Computed values

[r2SCAN+rVV10] WMoO6 (space group Pmn2_1, #31), sheet, 2L: hole effective mass (harmonic mean over directions) = 1.157 m_e
[GGA-PBEsol] FePdPb4 (space group I422), Cu substituting for Fe, 25% Cu: density of states N(E) averaged over approximately E_F ± 0.4 eV = 0.656 states/eV per atom, spin polarisation of the electronic states near the Fermi level = -36.48 %, total magnetic moment per cell = 7.389 μ_B, highest spin moment of any atom = 2.600 μ_B
[GGA-PBE] HfSTe (space group P6_3mc, #186), sheet, 2L: E_vac − E_F = 5.15 eV
[r²SCAN] 211 MAX phase V2AlC(10-10) surface, thickness t = 10.1 Å: E_vac − E_F = 3.90 eV
[DFT-LDA] Sn3SiGe4 (space group P-43m, #215), neutral copper at an interstitial site (Cu_i), 32-atom simulation cell: density of states N(E) averaged over approximately E_F ± 0.4 eV = 0.155 states/eV per atom
[r2SCAN+D3(BJ)] BiSb3Se3Te3 (space group Cm, #8), arsenic substituting for selenium (AsSe) (site 2 of 3), 1 of 9 replaced (remark: doubtful: the moment doesn't fit the electron count, so bands are partly filled on this k-mesh): calculated largest eigenvalue gap in the neighborhood of the Fermi level = 0.289 eV, calculated occupied-unoccupied gap = 0.000 eV
[MACE-MPA-0 (machine-learned potential)] RuB2(1 0 0) surface (space group Pmmn, #59), thickness t = 7.1 Å: surface energy = 2.41 J m⁻²
[SevenNet-l3i5 (machine-learned potential)] DyLaCdZn (space group F-43m, #216): volume = 26.8 Å³/atom
[PET-OMat-S+D3(BJ) (machine-learned potential)] Ba3Zn2As4 (space group C2/m, #12): volume = 27.6 Å³/atom [experiment: volume = 28.08 Å³/atom (296 K, diffraction)]
[GGA-PBEsol] rutile TiO2 (space group P42/mnm), neutral Ti vacancy, 24-atom cell, O-rich (remark: doubtful: it includes the strain energy of another functional's geometry): formation energy = 5.11 eV
[PW91] LaY3Al8 (space group P-4m2, #115): density of states N(E) averaged over approximately E_F ± 0.4 eV = 0.531 states/eV per atom
[AM05] WMoSb2 (space group P-6m2): calculated energy gap = 0.00 eV